First-principles data

| Crystal | Space group | Case | Theory | Remark | Result | expt. |
|---|---|---|---|---|---|---|
| CsKAgScCl₆ | P4/nmm | - | PET-MAD-S 1.6 (machine-learned potential) | - | formation enthalpy -2.1 eV per atom | - |
| Pt2PdNiSi4 | Pm | - | DFT-PBE | - | calculated bandgap 0.0 eV | - |
| ordered W₀.₃₇₅Mo₀.₆₂₅ | P2/m | - | EAM (force field) | - | lowest Γ-point phonon frequency excluding acoustic modes (imaginary reported as negative) 137.3 cm-1 | - |
| LiBi2NbO6 | Pm | +2% biaxial strain in the (010) plane | DFT-PBE | - | reciprocal of the direction-averaged inverse hole effective mass 2.581 m0 | - |
| AgCu₂Sn | F4̄3m | - | PET-OMat-S (machine-learned potential) | - | mean atomic volume 16 Å^3/atom | - |
| ordered Hf₀.₂₅Zr₀.₇₅C | P4/mmm | - | PW91 | - | electronic density of states near the Fermi level (within about 0.2 eV) 0.143 states/eV per atom | - |
| GeSiAs₂O | Cc | fixed GeSiSb₂O cell | r2SCAN+D3(BJ) | - | reciprocal of the direction-averaged inverse hole effective mass 0.786 m0 | - |
| ordered Na₀.₂₅Li₁.₇₅O | Cm | ε_biax = +1% in the (010) plane | DFT-PBE | - | E_strained − E_unstrained 0.746 meV atom⁻¹; direction-averaged in-plane stress σip (positive for tension) 1.250 GPa | - |
| Cd₃P₂ | P3̄m1 | - | PET-MAD-S 1.6 (machine-learned potential) | - | formation enthalpy -0.1 eV per atom | Cd3P2 (P42/nmc): formation enthalpy -27.4 kcal/mol (298 K) |
| zinc-blende SiGe | F-43m | +1.5% biaxial strain in the (001) plane | GFN1-xTB (tight binding) | - | E_strained − E_unstrained 3.636 meV atom⁻¹; direction-averaged in-plane stress σip (positive for tension) 1.636 GPa | - |
| Lu₂YAlO₆ | I4/m | - | MACE-MPA-0 (machine-learned potential) | - | formation enthalpy -3.3 eV per atom | - |
| Ag₃In₄Sb | Pm | - | DFT-r2SCAN | - | electronic density of states near the Fermi level (within about 0.2 eV) 0.344 states/eV per atom | - |
| CsRbSnI₆ | F4̄3m | ε_biax = -0.75% in the (111) plane | DFT-PBEsol | - | mean atomic volume 42 Å^3/atom | - |
| SnSSe | P3m1 | fixed GeSSe cell | PBE+D3(BJ) | - | calculated bandgap 0.2 eV | SnSSe (alloy, P-3m1): band gap 1.59 eV (nanostructure, diffuse reflectance) |
| WO3 | Pm-3m | - | PET-OMat-S (machine-learned potential) | without LO-TO splitting | highest Γ-point phonon frequency 621 cm-1 | - |
| AgVO₃ | Fd3̄m | fixed AgSbO₃ cell | DFT-PBE | - | C11 74.70 GPa; C12 76.89 GPa; C44 5.26 GPa | - |